Calculated properties

* ordered Cs0.5Rb0.5I(11-20) slab (R-3m), 5.4 Å slab: revPBE computed minimum direct energy gap 4.329 eV
* ordered In0.5Al0.5P(110) slab (Pmc2_1), 10.4 Å slab: DFT (PBEsol) computed minimum direct energy gap 1.498 eV [experiment: In0.5Al0.5P (alloy, F-43m): smallest direct gap 2.69 eV (film, 5 K)]